crystal; space group; system; expt.; functional; result
HfSe2; P21/c; -; -; SevenNet-0 (machine-learned potential); bulk modulus 58 GPa
orthorhombic Nb1 Si4 Ti3; Pmmm; -; -; PBEsol; density of states within about 0.2 eV of the Fermi level 0.603 states/eV per atom
RuFe3Si4; R3; -; -; PBEsol; lowest optical phonon at the zone centre (negative if imaginary) 189.1 cm⁻¹
trigonal Se (selenium); P3_121; -; volume = 27.10 Å³/atom (diffraction); PBE+D3; volume 25.7 Å³/atom
HfSnO4; Cmmm; +1% biaxial strain in the (001) plane; -; PBE; volume 12.9 Å³/atom
Mo1 Nb1 Se2 Te2; -; free-standing 2D crystal, in-plane εxx = εyy = +1.5%; -; MACE-MPA-0 (machine-learned potential); "energy relative to the unstrained cell 3.741 meV/atom; mean in-plane stress, positive in tension 1.065 N/m"
trigonal Cd2 Hg1 Te4 Zn1; P3m1; -; -; r2SCAN+rVV10; theoretical smallest direct gap 0.634 eV
In2Sc5AlN8; P3m1; -; -; PW91; hole mass (harmonic mean over directions) 0.970 m_e
SrHfTe6; -; sheet; -; AM05; density of states within about 0.2 eV of the Fermi level 0.369 states/eV per atom
monoclinic LaLuO3 (lanthanum lutetium oxide); P2_1/m; -1% (001) biaxial strain; unstrained LaLuO3 (perovskite, Pnma): optical gap = 5.6 eV; PBEsol; theoretical band gap 3.81 eV
monoclinic P2 Pt1 Se6 Sn1; C2; uniaxial strain ε = +0.5% along [001]; -; HSE06@PBE; theoretical band gap 1.10 eV
rhombohedral Ga1 In3 O6; R3; +0.75% (0001) biaxial strain; -; PET-OMat-S (machine-learned potential); "energy relative to the unstrained cell 1.358 meV/atom; mean in-plane stress, positive in tension 2.283 GPa"